Computed values

At the HSE06, corrected for spin-orbit coupling level, demicheleite-(I) (BiSI) in Pnma (remark: it relaxed far from the starting structure) shows a computed E_gap of 1.62 eV. Measurements on BiSI (Pnma) find a band gap of 1.51 eV (powder, diffuse reflectance). According to r2SCAN+rVV10, C15 HfCo2 has an atomisation energy per atom of 5.84 eV/atom. At the B3LYP level, cesium tin iodide in Pnma (remark: it relaxed far from the starting structure) shows a ΔE_f of -1.06 eV/atom. According to RPBE, Bi2WO6 in Pca21 has a ΔE_f of -1.56 eV/atom. Experimentally, it has a formation enthalpy of -1441 kJ/mol (oxide-melt solution calorimetry). According to revPBE, K2O2 in Cmce has a ΔE_f of -0.93 eV/atom. Measurements on it find a formation enthalpy of -496 kJ/mol (298 K). According to GGA-PBE, MoI2 in Cmce (remark: it relaxed far from the starting structure) has a computed smallest direct band-gap energy E_g,dir of 1.69 eV. At the r2SCANh level, PtSe2 in P-3m1 (on the r2SCAN structure) shows a computed E_gap of 0.94 eV. Experiment gives PtSe2 (1T, P-3m1) a band gap of 0.62 eV (film, bilayer, scanning tunneling spectroscopy). At the HSEsol level, perovskite potassium nickel trifluoride in Pm-3m shows an elastic modulus C33 of 176 GPa, an elastic modulus C44 of 39.4 GPa and an elastic modulus C66 of 39.4 GPa. According to vdW-DF2, α-hafnium has an isotropic shear modulus of 51.3 GPa, a polycrystalline Young's modulus E of 132 GPa, a Poisson's ratio of a randomly oriented polycrystal of 0.289, an elastic modulus C11 of 172 GPa, an elastic modulus C12 of 69.3 GPa and an elastic modulus C13 of 68.3 GPa. When it is measured, the shear modulus is 55.8 GPa (single crystal, Hill average of measured single-crystal constants), the Young's modulus is 138 GPa (hcp), the Poisson's ratio is 0.26 (hcp, 298 K), the C11 is 181.1 GPa (single crystal, 300 K), the C12 is 77.2 GPa (single crystal, 300 K) and the C13 is 66 GPa (experimental value quoted from Landolt-Börnstein). At the r2SCAN+D4 level, smithsonite (zinc carbonate) in R-3c shows a lattice parameter along the a axis of 4.641 Å and a cell length c of 14.885 Å. In experiments on it, a = 4.651, c = 14.977 Å (smithsonite). At the r2SCANh level, aluminum molybdate in P21/c shows a computed smallest direct band-gap energy E_g,dir of 5.20 eV. At the BEEF-vdW level, BeAl2O4 in Pnma shows a computed E_gap of 6.30 eV. As measured, BeAl2O4 (Pnma) has a band gap of 9.0 eV (single crystal, 300 K, estimate from VUV reflection and luminescence excitation spectra).